PbPd2O3 (Cmmm), at 8 GPa
functional: PET-MAD-S 1.6 (machine-learned potential)
volume: 13 Å3/atom

RuMo (P-6m2, no. 187)
functional: r2SCAN meta-GGA
volume: 15 Å3/atom

Co9Pt2Pd (P4/mmm, no. 123)
functional: GGA-PBE
volume: 12 Å3/atom

RuCoNiAl6 (P3m1, no. 156)
functional: GGA-PBE
volume: 16 Å3/atom

2H-SiC (P63mc), +0.5% biaxial strain in the (0001) plane
functional: PET-OMat-S+D3(BJ) (machine-learned potential)
volume: 10 Å3/atom
experiment: unstrained SiC (P63mc): volume 10.34 Å³/atom (diffraction)

Hf2ZrNbN4 (Pmm2, no. 25)
functional: GGA-PBE
volume: 12 Å3/atom

Al4Se3 (R-3m, no. 166)
functional: rev-vdW-DF2
volume: 20 Å3/atom

Li6MoO6 (R-3, no. 148)
functional: GGA-PBE
volume: 10 Å3/atom

MgCd2ZnTe4 (Cm, no. 8), (001) plane strained biaxially by -1%
functional: GGA-PBE
volume: 34 Å3/atom

Cu3CoNi2P3 (Amm2, no. 38), (010) plane strained biaxially by -1.5%
functional: vdW-DF-C09
volume: 11 Å3/atom

Li2CuAlAs2 (R3m), at 10 GPa
functional: vdW-DF-cx
volume: 15 Å3/atom

AsCoO3 (P4mm, no. 99), at 5 GPa
functional: PBE+rVV10L+U
volume: 10 Å3/atom

Ge4Si3 (R3m, no. 160)
functional: PET-MAD-S 1.6 (machine-learned potential)
volume: 22 Å3/atom

BiSbSeTe2 (Cm, no. 8), (001) plane strained biaxially by -2%
functional: PBE+D3(BJ)
volume: 30 Å3/atom

SiGe (R-3m, no. 166)
functional: DFT-LDA
volume: 21 Å3/atom

Sn5S2Se2Te (Imm2, no. 44), (010) plane strained biaxially by -0.75%
functional: PET-OMat-S (machine-learned potential)
volume: 28 Å3/atom

MoTe4Br (P-1, no. 2), at 2 GPa
functional: PBE+D3(BJ)
volume: 27 Å3/atom

NbZrSn2O8 (P-4m2, no. 115)
functional: MACE-MPA-0 (machine-learned potential)
volume: 12 Å3/atom

ZrTi4N5 (C2/m), -2% uniaxial strain along [010]
functional: PET-OMat-S (machine-learned potential)
volume: 10 Å3/atom

Ge2As2Te5 (P-3m1, no. 164), (0001) plane strained biaxially by -2%
functional: DFT-LDA
volume: 25 Å3/atom

InAlP2 (P3m1, no. 156)
functional: GGA-PBE
volume: 24 Å3/atom

Cu
functional: GGA-PBEsol
volume: 11 Å3/atom
experiment: volume 11.49 Å³/atom (180 K, diffraction)

tsumoite (BiTe), (0001) plane strained biaxially by -1%
functional: PBE+D3(BJ)
volume: 33 Å3/atom
experiment: unstrained BiTe (P-3m1): volume 33.89 Å³/atom (diffraction)

cubic perovskite BaPbO3
functional: SevenNet-0 (machine-learned potential)
volume: 17 Å3/atom
experiment: BaPbO3 (C2/m): volume 15.47 Å³/atom (diffraction)